DFT results

## Ni3Fe3B2 in P2_1, (101)-oriented surface
r²SCAN results
surface energy γ: 2.48 J/m^2

## Pt4SeS3 in P-4m2, (203) surface
r²SCAN results
remark: may be polar
surface energy γ: 1.00 J/m^2

## Co9YSi4 in I4/mcm, (110)-oriented surface
r²SCAN results
surface energy γ: 2.26 J/m^2

## AlZnSbTe in Pmm2, (010)-oriented surface
r2SCAN+rVV10 results
surface energy γ: 0.55 J/m^2

## Li2RhCu in Pmmm
r2SCAN+rVV10 results
cell volume per atom: 12.4 Å³ per atom

## Ni2B in I4/mcm
PBEsol results
cell volume per atom: 8.5 Å³ per atom
lab value: volume = 8.82 Å³/atom (diffraction)

## AlGa2Sb3 in I-4m2
r2SCAN+rVV10 results
total magnetic moment per atom: 0.00 μ_B/atom

## ZrGeO4 in I41/a
r2SCAN+rVV10 results
surface energy of the most stable (001) termination: 1.394 J/m^2

## α-Mg2GeO4, Na dopant on a Mg site (Na_Mg)
r2SCAN, against HSE06's band edges results
defect acceptor level above the valence band edge: 1.65 eV
deepest defect energy level (above the VBM or below the CBM, whichever is closer): 1.65 eV

## NbLu12Sb3O28 in C2/m, (201)-oriented surface
r²SCAN results
surface energy γ: 1.19 J/m^2

## WTi12Zr3Ba16O48 in R3m
r²SCAN results
density: 6.22 g/cm3
energy above the lowest-energy combination of other phases: 9 meV per atom
energy of cohesion: 6.52 eV atom⁻¹

## tetragonal Na3SbS4
r2SCAN+rVV10 results
density: 2.92 g/cm3
energy above the lowest-energy combination of other phases: -20 meV per atom
energy of cohesion: 3.26 eV atom⁻¹

## Ga2Sr3O6 in R-3c
r2SCAN+U results
remark: with most of the surface rearranged
weighted surface energy γ̄ (Wulff shape): 1.05 J/m^2
relative area of the most exposed facet family in the Wulff construction: 30 %
equilibrium morphology flatness: 1.01
elongation of the Wulff shape: 1
Wulff crystal sphericity: 0.947
energy of formation of a 5 nm nanocrystal: -2.590 eV atom⁻¹

## PbIn2S4 in C2/m
HSE06 with spin-orbit coupling where it matters, averaged at 300 K, over all directions results
average hole effective mass (HSE06): 0.39 m₀

## Sc8CN3 in R-3m, O interstitial defect (O_i)
r²SCAN results
binding energy for single-O insertion: 6.86 eV
excess volume of the cell with one added O atom over the pristine cell: -6.2 Å³
change in total cell magnetisation on addition of one oxygen atom: 0.00 Bohr magnetons

## Nb3SeI3Cl4 in P3m1
rev-vdW-DF2 results
total magnetic moment per atom: 0.00 μ_B/atom

## MgO
RPA on RPBE's orbitals, for r2SCAN's lowest face results
γ_RPA: 1.05 J/m^2

## MgGeSb2 in I-42d, (100)-oriented surface
r2SCAN+rVV10 results
surface energy γ: 0.64 J/m^2

## CoMgAs2O7 in P1
r2SCAN+U results
total magnetic moment per atom: 0.00 μ_B/atom

## PbCu16Cd7Si8Se24S8 in Cm, (111) surface
r²SCAN results
surface energy γ: 0.42 J/m^2

## NiSrGe2 in Cmcm
r²SCAN results
density: 6.13 g/cm3
energy above the lowest-energy combination of other phases: -8 meV per atom
energy of cohesion: 4.10 eV atom⁻¹
total density of states (TDOS) at EF: 0.51 per eV per atom

## Cs2Sr2C3O9 in I2_13
r2SCAN+rVV10 results
density: 4.15 g/cm3
energy above the lowest-energy combination of other phases: 2 meV per atom
energy of cohesion: 5.68 eV atom⁻¹

## PbPt2Te3 in P-3m1
r2SCAN+rVV10 results
density: 10.54 g/cm3
energy above the lowest-energy combination of other phases: -6 meV per atom
energy of cohesion: 4.24 eV atom⁻¹
total density of states (TDOS) at EF: 0.45 per eV per atom

## MnFePd6 in P4/mmm
r²SCAN results
total magnetic moment per atom: 1.16 μ_B/atom

## Te17Se12 in P1, (100)-oriented surface
r2SCAN+rVV10 results
surface energy γ: 0.22 J/m^2

## Cd3Mg2Se5 in Cmc2_1
r2SCAN+rVV10 results
total magnetic moment per atom: 0.00 μ_B/atom

## CaSbF5 in Cmcm, (100) surface
r2SCAN+rVV10 results
surface energy γ: 0.55 J/m^2

## MoTaB3 in Cmcm, (170)-oriented surface
r²SCAN results
surface energy γ: 2.30 J/m^2

## SnBi8La8Ca7Ba8O48 in C2/m
r2SCANh results
cell volume per atom: 15.3 Å³ per atom

## Fe3Ti5 in P4/mmm
r²SCAN results
density: 6.16 g/cm3
energy above the lowest-energy combination of other phases: 47 meV per atom
energy of cohesion: 4.80 eV atom⁻¹
total density of states (TDOS) at EF: 0.72 per eV per atom

## orthorhombic CaVO3 in Pnma, (021) surface
PBEsol results
work function Φ: 4.39 eV

## TiZnN2 in R-3m, (10-14)-oriented surface
r²SCAN results
surface energy γ: 1.01 J/m^2